{"compound": "Sr2Bi3Sb3", "space_group": "P4mm, #99", "method": "r2SCAN+rVV10", "E_f [eV/atom]": -0.48}
{"compound": "ilmenite-type ZnTiO3", "experiment": "formation enthalpy -309.1 kcal/mol (298 K)", "method": "vdW-DF3-opt2", "E_f [eV/atom]": -2.59}
{"compound": "SrMg2Pd", "space_group": "Cmcm, #63", "method": "r2SCAN meta-GGA", "density [g cm⁻³]": 3.97, "decomposition energy (negative if stable) [meV atom⁻¹]": -16, "cohesive energy Ec [eV/atom]": 2.77, "D(EF) [per eV per atom]": 0.60}
{"compound": "CsWO2F3", "space_group": "Imma, #74", "method": "r2SCAN meta-GGA", "density [g cm⁻³]": 5.19, "decomposition energy (negative if stable) [meV atom⁻¹]": -25, "cohesive energy Ec [eV/atom]": 5.24}
{"compound": "KRh2P2", "space_group": "I4/mmm, #139", "method": "r2SCAN+rVV10", "density [g cm⁻³]": 5.21, "decomposition energy (negative if stable) [meV atom⁻¹]": -89, "cohesive energy Ec [eV/atom]": 4.76, "D(EF) [per eV per atom]": 0.26}
{"compound": "Lu2IrPt", "space_group": "P4/mmm, #123", "method": "r2SCAN meta-GGA", "E_f [eV/atom]": -1.17}
{"compound": "WI2F6", "space_group": "Fmmm, #69", "method": "optB86b-vdW", "E_f [eV/atom]": -2.13}
{"compound": "KTeO2F", "space_group": "Cm, #8", "method": "HSE06 hybrid DFT", "calculated bandgap energy [eV]": 4.13}
{"compound": "BaBi2Sb", "space_group": "P4/mmm, #123", "method": "r2SCAN meta-GGA", "total magnetic moment per atom [Bohr magnetons per atom]": 0.00}
{"compound": "NiSi2P3", "space_group": "Cm", "method": "r2SCAN meta-GGA", "density [g cm⁻³]": 3.36, "decomposition energy (negative if stable) [meV atom⁻¹]": 19, "cohesive energy Ec [eV/atom]": 4.33, "D(EF) [per eV per atom]": 0.21}
{"compound": "NaSnVO4", "space_group": "Cmcm", "method": "the Bethe-Salpeter equation (on r2SCAN's bands)", "Bethe-Salpeter binding energy Eb of the first singlet exciton [eV]": 0.523, "energy of the first bright exciton relative to the lowest singlet exciton [meV]": 0.000, "total oscillator strength density of the lowest-lying bright exciton [per nm³]": 1.04, "polarization-maximized oscillator strength of the lowest bright excitonic transition [per nm³]": 3.1, "energy of the lowest singlet exciton relative to the lowest triplet [meV]": 199.6}
{"compound": "Ni2Si", "space_group": "Fm-3m, #225", "experiment": "Ni2Si (P63/mmc): volume 10.51 Å³/atom (diffraction)", "method": "r2SCAN meta-GGA", "volume [Å3/atom]": 12.2}
{"compound": "KNaSe", "space_group": "Pnma, #62", "method": "r2SCAN+rVV10", "total magnetic moment per atom [Bohr magnetons per atom]": 0.00}
{"compound": "Pb3LaO4Cl", "space_group": "I4mm, #107", "method": "r2SCAN, of the electrons alone, at long wavelengths", "optical birefringence": 0.104, "optical refractive index": 2.289}
{"compound": "ThCr2Si2-type SrCo2Si2", "space_group": "I4/mmm", "method": "DFT (PBEsol)", "phonon-limited resistivity along the most conductive direction at 300 K [μΩ cm]": 13.70, "resistivity anisotropy ρ_max/ρ_min": 1.57, "phonon-limited electrical resistivity at 77 K from the Ziman formula [μΩ cm]": 2.59, "temperature coefficient of the phonon-limited resistivity at 300 K [% per K]": 0.378, "Drude transport lifetime τtr at T = 300 K [fs]": 19.7, "DFT-PBEsol intraband plasma frequency [eV]": 3.71}
{"compound": "LiBi", "space_group": "Pnma, #62", "method": "r2SCAN+rVV10", "current spin polarisation (positive for majority spin) [%]": 0.0, "r.m.s. velocity on the Fermi surface [10⁵ m/s]": 8.54, "lowest plasma frequency ωp along any direction [eV]": 2.44, "ρ0λ [10⁻¹⁶ Ω m²]": 16.5, "best-axis ρλ product [10⁻¹⁶ Ω m²]": 7.3, "ρ × λ (worst-case axis) [10⁻¹⁶ Ω m²]": 50.0}
{"compound": "YGe3", "space_group": "Cmcm", "method": "r2SCAN meta-GGA", "density [g cm⁻³]": 6.16, "decomposition energy (negative if stable) [meV atom⁻¹]": 43, "cohesive energy Ec [eV/atom]": 4.41, "D(EF) [per eV per atom]": 0.30}
{"compound": "Cs2Ti5O11", "space_group": "C2/m, #12", "method": "HSE06 hybrid DFT", "calculated bandgap energy [eV]": 4.48}
{"compound": "Rb2AgBiBr6", "space_group": "I4/m, #87", "method": "r2SCAN+rVV10", "volume [Å3/atom]": 33.9}
{"compound": "YAg2Tl", "space_group": "Fm-3m", "method": "r2SCAN meta-GGA", "volume [Å3/atom]": 21.5}
{"compound": "ScVC2", "space_group": "P-6m2, #187", "method": "r2SCAN meta-GGA", "volume [Å3/atom]": 10.7}
{"compound": "chalcopyrite ZnGeAs2", "space_group": "I-42d", "experiment": "refractive index 3.5 (experimental value quoted from a compilation)", "method": "r2SCAN, of the electrons alone, at long wavelengths", "optical birefringence": 0.069, "optical refractive index": 3.650}
{"compound": "CaLaRuZn4", "space_group": "P4/nmm, #129", "method": "r2SCAN+rVV10", "volume [Å3/atom]": 19.2}
{"compound": "B4P4N4Se3", "space_group": "Cm", "method": "r2SCAN meta-GGA", "E_f [eV/atom]": -0.76}
{"compound": "tetragonal AgTaO3", "experiment": "AgTaO3 (R3c): volume 12.10 Å³/atom (diffraction)", "method": "r2SCAN meta-GGA", "volume [Å3/atom]": 12.2}
{"compound": "TlCu2I3", "space_group": "Cmcm, #63", "method": "HSE06 hybrid DFT", "calculated lowest direct bandgap [eV]": 2.88}
{"compound": "Ag3GaBr4", "space_group": "Pm-3m, #221", "method": "r2SCAN+rVV10", "total magnetic moment per atom [Bohr magnetons per atom]": 0.00}
{"compound": "MgMn2As2", "space_group": "P-3m1, #164", "method": "r2SCAN+rVV10", "E_f [eV/atom]": -0.54}
{"compound": "Pd3HgPbS2", "space_group": "R-3m, #166", "method": "r2SCAN meta-GGA", "total magnetic moment per atom [Bohr magnetons per atom]": 0.00}
{"compound": "RbNaSiO3", "space_group": "Cmce", "method": "HSE06 hybrid DFT", "calculated bandgap energy [eV]": 4.87}
{"compound": "Yb2NiAg2Zn4", "space_group": "Cm", "method": "PBEsol, quasi-harmonic to first order", "αL (directional mean, 300 K, PBEsol) [10⁻⁶/K]": 18.3, "average Grüneisen parameter at 300 K (PBEsol)": 1.94, "PBEsol thermal pressure coefficient at 300 K [MPa/K]": 4.76}
{"compound": "RbTl2GaF6", "space_group": "Fm-3m, #225", "method": "r2SCAN meta-GGA", "E_f [eV/atom]": -2.56}